With PBEsol, we obtain for Ni2RuCoSi4 (space group P4mm, tetragonal) a density of 6.937 g/cm³, a mean distance to the nearest neighbour of 2.334 Å, a lattice constant a of 3.092 Å, a lattice constant c of 9.761 Å and a mean distance from the Ru site to its 10 nearest neighbours of 2.591 Å.
Calculations on Sn4SbAs2 (space group Ama2, orthorhombic) with PBEsol yield a density of 5.996 g/cm³, a mean distance to the nearest neighbour of 2.737 Å, a lattice constant a of 8.288 Å, a lattice constant b of 8.320 Å and a lattice constant c of 11.99 Å.
With rVV10, we obtain for HfPt2Se5Te (space group P3m1) a density of 8.363 g/cm³, a mean distance to the nearest neighbour of 2.637 Å, a lattice constant a of 3.835 Å, a lattice constant c of 17.01 Å and a mean distance from the Hf site to its 6 nearest neighbours of 2.802 Å.
With r2SCAN, we obtain for AlLa2Si2 (space group Immm, orthorhombic) a density of 5.080 g/cm³, a mean distance to the nearest neighbour of 2.782 Å, a lattice constant a of 4.259 Å, a lattice constant b of 5.810 Å, a lattice constant c of 9.535 Å and a mean distance from the La site to its 15 nearest neighbours of 3.461 Å.
With r2SCAN+rVV10, we obtain for W3VS4Te4 (space group P3m1, trigonal) a density of 7.976 g/cm³, a mean distance to the nearest neighbour of 2.538 Å, a lattice constant a of 3.372 Å, a lattice constant c of 26.23 Å and a mean distance from the W site to its 6 nearest neighbours of 2.534 Å.
With r2SCAN, we obtain for ordered Mg0.8Zn0.2Se0.2Te0.8 (space group R3m, rhombohedral) a density of 4.016 g/cm³, a mean distance to the nearest neighbour of 2.684 Å, a lattice constant a of 4.440 Å, a lattice constant c of 54.64 Å and a mean distance from the Mg site to its 4 nearest neighbours of 2.735 Å.
Calculations on PbSrInSbO6 (space group F-43m) with HSE06 yield a density of 7.661 g/cm³, a mean distance to the nearest neighbour of 2.164 Å, a lattice constant a of 8.163 Å and a mean distance from the In site to its 6 nearest neighbours of 2.117 Å.
With PBEsol, we obtain for Ni2FeGe (space group Fm-3m, cubic) a density of 8.890 g/cm³, a mean distance to the nearest neighbour of 2.461 Å, a lattice constant a of 5.685 Å and a mean distance from the Ni site to its 8 nearest neighbours of 2.461 Å.
With PBEsol, we obtain for MoTaHf4Zr2Ge4 (space group I4mm, tetragonal) a density of 11.11 g/cm³, a mean distance to the nearest neighbour of 2.693 Å, a lattice constant a of 5.404 Å, a lattice constant c of 14.98 Å and a mean distance from the Hf site to its 8 nearest neighbours of 2.758 Å.
Calculations on PtTiSr2O6 (space group P4/mbm, tetragonal) with r2SCAN yield a density of 6.989 g/cm³, a mean distance to the nearest neighbour of 2.088 Å, a lattice constant a of 5.546 Å and a lattice constant c of 7.943 Å.
Measurements on In2Se (phase not stated) find a density of 6.17 g/cm³. With r2SCAN, we obtain for In2Se (indium(I) selenide) (space group Pn-3m, cubic) a density of 3.322 g/cm³, a mean distance to the nearest neighbour of 2.926 Å, a lattice constant a of 6.757 Å and a mean distance from the In site to its 2 nearest neighbours of 2.926 Å.
Calculations on Co3Zr2Y (space group P4/mmm, tetragonal) with PBEsol yield a density of 7.596 g/cm³, a mean distance to the nearest neighbour of 2.706 Å, a lattice constant a of 3.177 Å, a lattice constant c of 9.705 Å and a mean distance from the Zr site to its 8 nearest neighbours of 2.691 Å.
Calculations on GaCd2CuS4 (space group Pmn2_1, orthorhombic) with r2SCAN yield a density of 4.620 g/cm³, a mean distance to the nearest neighbour of 2.355 Å, a lattice constant a of 7.829 Å, a lattice constant b of 6.880 Å, a lattice constant c of 6.491 Å and a mean distance from the S site to its 4 nearest neighbours of 2.427 Å.
Calculations on Si4CSn2Ge (space group P1) with r2SCAN yield a density of 4.492 g/cm³, a mean distance to the nearest neighbour of 2.182 Å, a lattice constant a of 7.005 Å, a lattice constant b of 7.250 Å and a lattice constant c of 7.793 Å.
Calculations on In3Ir4Fe (space group P4/mmm, tetragonal) with r2SCAN yield a density of 15.18 g/cm³, a mean distance to the nearest neighbour of 2.735 Å, a lattice constant a of 4.276 Å, a lattice constant c of 6.993 Å and a mean distance from the In site to its 8 nearest neighbours of 2.781 Å.
With PBEsol, we obtain for Ni5PdGe3 (space group Amm2) a density of 9.352 g/cm³, a mean distance to the nearest neighbour of 2.342 Å, a lattice constant a of 3.072 Å, a lattice constant b of 11.16 Å, a lattice constant c of 6.399 Å and a mean distance from the Ni site to its first shell of neighbours of 2.502 Å.
Experiment gives GaRhU (P-62m) a = 7.006 Å (295 K). With PBEsol, we obtain for GaRhU (space group P-62m, hexagonal) a density of 12.80 g/cm³, a mean distance to the nearest neighbour of 2.687 Å, a lattice constant a of 6.732 Å, a lattice constant c of 4.072 Å and a mean distance from the Ga site to its 4 nearest neighbours of 2.608 Å.
Calculations on Zn2AuGe (space group P4/mmm, tetragonal) with r2SCAN yield a density of 10.16 g/cm³, a mean distance to the nearest neighbour of 2.610 Å, a lattice constant a of 3.537 Å, a lattice constant c of 5.229 Å and a mean distance from the Ge site to its 10 nearest neighbours of 2.779 Å.
With r2SCAN, we obtain for InCaSeS (space group R3m, rhombohedral) a density of 4.464 g/cm³, a mean distance to the nearest neighbour of 2.880 Å, a lattice constant a of 4.076 Å, a lattice constant c of 20.63 Å and a mean distance from the In site to its 6 nearest neighbours of 2.929 Å.
Calculations on GeO (germanium monoxide) (space group Cmce, orthorhombic) with rev-vdW-DF2 yield a density of 4.888 g/cm³, a mean distance to the nearest neighbour of 1.955 Å, a lattice constant a of 4.497 Å, a lattice constant b of 4.779 Å, a lattice constant c of 11.21 Å and a mean distance from the Ge site to its 4 nearest neighbours of 2.166 Å.
With PBEsol, we obtain for CrNb2N3 (space group I4/mmm, tetragonal) a density of 7.791 g/cm³, a mean distance to the nearest neighbour of 2.091 Å, a lattice constant a of 3.045 Å, a lattice constant c of 12.86 Å and a mean distance from the Cr site to its 6 nearest neighbours of 2.111 Å.
With HSE06, we obtain for Li6PO5I (space group F-43m, cubic) a density of 3.132 g/cm³, a mean distance to the nearest neighbour of 1.870 Å, a lattice constant a of 8.400 Å and a mean distance from the I site to its 12 nearest neighbours of 2.974 Å.
Calculations on Mg4ZnTe5 (space group R3m) with PBEsol yield a density of 4.121 g/cm³, a mean distance to the nearest neighbour of 2.738 Å, a lattice constant a of 4.492 Å, a lattice constant c of 55.39 Å and a mean distance from the Te site to its 4 nearest neighbours of 2.758 Å.
Calculations on ordered Mg0.5Hg0.5Se (space group P-6m2, hexagonal) with PBEsol yield a density of 6.017 g/cm³, a mean distance to the nearest neighbour of 2.634 Å, a lattice constant a of 4.562 Å, a lattice constant c of 5.861 Å and a mean distance from the Hg site to its 5 nearest neighbours of 2.753 Å.